How well do first-principles methods describe L12 UTl3?

### Formation energy
| source | value | notes |
|---|---|---|
| r2SCAN | -0.044 eV/atom | calculated |
| experiment | -60.2 kJ/mol, or -0.156 eV/atom | formation enthalpy, AuCu3 type, 298 K, dynamic differential calorimetry |

### Band gap
| source | value | notes |
|---|---|---|
| r2SCAN+SOC | 0.00 eV | calculated |
| r2SCAN | 0.00 eV | calculated |
| r2SCAN-L | 0.00 eV | calculated |
| PBEsol | 0.00 eV | calculated |
| PBEsol+U | 0.00 eV | calculated |
| experiment | 0 eV | AuCu3 type, metallic, no gap |

### Lattice constant a
| source | value | notes |
|---|---|---|
| PBEsol | 4.654 Å | calculated |
| experiment | 4.675 Å | diffraction |
| experiment | 4.674 Å | - |
| experiment | 4.688 Å | AuCu3 type |

### Volume
| source | value | notes |
|---|---|---|
| PBEsol | 25.2 Å³/atom | calculated |
| MACE-MPA-0 (machine-learned potential) | 27.04 Å³/atom | calculated |
| PBEsol+U | 25.2 Å³/atom | calculated |
| r2SCAN | 26.93 Å³/atom | calculated |
| experiment | 25.76 Å³/atom | diffraction |
| experiment | 25.54 Å³/atom | diffraction |